barite-type lead sulfate
functional: r²SCAN shifted to the HSE06 gap + spin-orbit coupling
refractive index at 589 nm (along a): 1.95
refractive index at 589 nm (along b): 1.92
refractive index at 589 nm (along c): 1.93
observed: refractive index = 1.88 (anglesite, at 589 nm, birefringent), refractive index = 1.88 (anglesite, at 589 nm, single value)

Li$_3$HfV$_2$Se$_6$ (C2/m, #12)
functional: r²SCAN shifted to the HSE06 gap
electronic permittivity: 8.93

U$_2$Ir$_2$In (P4/mbm, #127)
functional: r²SCAN
states at the Fermi level per eV per atom of its element (U 6d): 0.42
states at the Fermi level per eV per atom of its element (U 5f): 1.56
states at the Fermi level per eV per atom of its element (Ir 5d): 0.25
states at the Fermi level per eV per atom of its element (In 5s): 0.031
states at the Fermi level per eV per atom of its element (In 5p): 0.22

PdPt$_7$Bi$_2$P$_2$ (I4/mmm, #139)
functional: r²SCAN
mean Bader charge (Pd): 0.18 e
mean Bader charge (Pt): -0.32 e
mean Bader charge (Bi): 0.68 e
mean Bader charge (P): 0.37 e

Ca2Pd17 (R-3m)
functional: r²SCAN
mean Bader basin volume (Ca): 13.7 Å³
mean Bader basin volume (Pd): 17.2 Å³

Y$_2$GeS (R$\bar{3}$m, #166)
functional: r²SCAN
elastic constant (C11): 128 GPa
elastic constant (C12): 45.5 GPa
elastic constant (C13): 48.4 GPa
elastic constant (C33): 130 GPa
elastic constant (C44): 64.2 GPa
elastic constant (C14): 13.2 GPa

Sm2CoMnO6 (P21/c)
functional: r²SCAN+U
other spins edge below the valence band top: 0.03 eV
other spins edge above the conduction band bottom: 0.91 eV

V6PtIn (Pm-3)
functional: r²SCAN
mean Bader basin volume (V): 12.1 Å³
mean Bader basin volume (Pt): 23.3 Å³
mean Bader basin volume (In): 20.7 Å³

SbSiTe3 (#148)
functional: r²SCAN+rVV10
gap slope with pressure: -124 meV/GPa
theoretical gap slope with log volume: 2.70 eV
theoretical least direct gap slope with log volume: 3.08 eV
hydrostatic bulk modulus: 21.8 GPa

Ni$_2$ScGeO$_6$ (P1, #1)
functional: r²SCAN+U
nearest neighbours (Ge–O): 1.83 Å
nearest neighbours (Ni–O): 1.90 Å
nearest neighbours (Sc–O): 2.01 Å

Mg$_3$BiSb (P$\bar{1}$, #2)
functional: r²SCAN+rVV10 shifted to the HSE06 gap
theoretical onset above band gap: 0.48 eV
onset of direct absorption at 10 per μm: 2.48 eV
direct absorption at 589 nm: 3.5 per μm
efficiency of an ideal solar cell 0.5 μm thick by direct absorption: 20.8 %

TlReO$_4$ (thallium perrhenate) (P2$_1$/c, #14)
functional: r²SCAN
volume: 18 Å³/atom
observed: volume = 18.22 Å³/atom (diffraction)

BiTiNbO$_6$ (P$\bar{3}$1c, #163)
functional: HSE06
theoretical least direct gap: 3.07 eV
theoretical band gap with spin-orbit coupling: 2.42 eV
theoretical least direct gap with spin-orbit coupling: 2.55 eV

RbTmSnBr$_6$ (P312, #149)
functional: r²SCAN+rVV10 shifted to the HSE06 gap
refractive index at long wavelengths: 1.90
electronic permittivity: 3.61
refractive index at 589 nm: 1.97
birefringence at long wavelengths: 0.060
birefringence at 589 nm: 0.075
Abbe number: 17

C$_{10}$H$_{16}$CdN$_2$O$_4$S$_4$ (P$\bar{1}$, #2)
functional: HSE06
theoretical least direct gap: 5.39 eV
theoretical band gap with spin-orbit coupling: 5.39 eV

CaScPt (Pnma, #62)
functional: r²SCAN
elastic constant (C44): 28.9 GPa
elastic constant (C55): 20.0 GPa
elastic constant (C66): 24.3 GPa